tetragonal ordered Hf0.5Ti0.5O2 in I-4m2, no. 119 / PBE+U / V/N 13.1 Å³/atom
monoclinic Sc2AlN3 in C2/m, no. 12 / PET-MAD-S 1.6 (machine-learned potential) / V/N 10.4 Å³/atom
monoclinic Ga3Al5Sb3As5 in Cm, no. 8 / r2SCAN / V/N 25.2 Å³/atom
LiNiOS in R3m / PBEsol / V/N 11.0 Å³/atom
rhombohedral Lu2ScAlO6 in R3, no. 146 / BLYP / V/N 12.4 Å³/atom
orthorhombic TiMoP2 in Imm2, no. 44 / SevenNet-l3i5 (machine-learned potential) / V/N 14.9 Å³/atom
ZnTe in F-43m / r2SCAN / V/N 28.6 Å³/atom; vs experiment: volume = 28.22 Å³/atom (diffraction)
thortveitite-type Y2Si2O7 / SevenNet-0 (machine-learned potential) / V/N 13.4 Å³/atom; vs experiment: volume = 12.91 Å³/atom (100 K, diffraction)
monoclinic Al3GaAs2Sb2 in Pm, no. 6 / r2SCAN / V/N 26.0 Å³/atom
monoclinic Nb2WMo2 in C2/m, no. 12 / PBEsol / V/N 16.2 Å³/atom
orthorhombic VWSi4 in Cmmm, no. 65 / MACE-MPA-0 (machine-learned potential) / V/N 13.2 Å³/atom
orthorhombic PdAuSn8 in C222, no. 21 / r2SCAN / V/N 24.8 Å³/atom
CsAgCl2 in Cmcm / PET-OMat-S (machine-learned potential) / V/N 31.5 Å³/atom; vs experiment: volume = 29.84 Å³/atom (diffraction)
orthorhombic Co2NiRuSi8 in Pmm2, no. 25 / r2SCAN / V/N 13.2 Å³/atom
orthorhombic CdZn2S2Se in Imm2, no. 44 / SevenNet-0 (machine-learned potential) / V/N 23.2 Å³/atom
trigonal Ag9Ga2Sn in P-3m1, no. 164 / PBEsol / V/N 17.0 Å³/atom
monoclinic Ir3Rh in C2/m, no. 12 / PET-OMAD-S (machine-learned potential) / V/N 13.9 Å³/atom
rhombohedral ScGaF6 in R-3, no. 148 / PET-MAD-S 1.6 (machine-learned potential) / V/N 13.3 Å³/atom
monoclinic ordered Zr0.25Hf0.75N in C2/m, no. 12 / MACE-MPA-0 (machine-learned potential) / V/N 11.8 Å³/atom
orthorhombic Cd3ZnSe2Te2 in Cmm2, no. 35 / PBE+D4 / V/N 30.2 Å³/atom
cubic MgZnAl4S8 in F-43m, no. 216 / PBE / V/N 18.8 Å³/atom
pyrite-type FeTe2 in Pa-3, no. 205 / PBE / V/N 20.5 Å³/atom; vs experiment: FeTe2 (Pnnm): volume = 21.44 Å³/atom (diffraction)
hexagonal BaGa5 in P6/mmm, no. 191 / PBEsol / V/N 21.9 Å³/atom
tetragonal ordered Sn0.5Si0.5O2 in I4_1/amd, no. 141 / PBE / V/N 11.0 Å³/atom
triclinic In2AlP3 in P1, no. 1 / GFN1-xTB (tight binding) / V/N 24.6 Å³/atom
MnP in Pnma / LDA / V/N 10.9 Å³/atom; vs experiment: volume = 12.34 Å³/atom (diffraction)
brookite TiO2 in Pbca / PBEsol / V/N 10.7 Å³/atom; vs experiment: volume = 10.72 Å³/atom (diffraction)
tetragonal ordered Mo0.5W0.5O3 in P4mm, no. 99 / RPBE (remark: doubtful: it relaxed to a cell whose proportions differ from the given one's by over 8%) / V/N 15.8 Å³/atom
monoclinic BiBr3 in C2/m, no. 12 / rev-vdW-DF2 / V/N 35.6 Å³/atom; vs experiment: volume = 36.37 Å³/atom (diffraction)
4H diamond (C) in P6_3/mmc, no. 194 / PW91 / V/N 5.7 Å³/atom; vs experiment: C (Fd-3m): volume = 5.67 Å³/atom (283 K, diffraction)
rhombohedral NaLiVBiO6 in R3, no. 146 / PET-MAD-S 1.6 (machine-learned potential) / V/N 11.8 Å³/atom
Pb2SeS in P4/mmm / TPSS / V/N 28.1 Å³/atom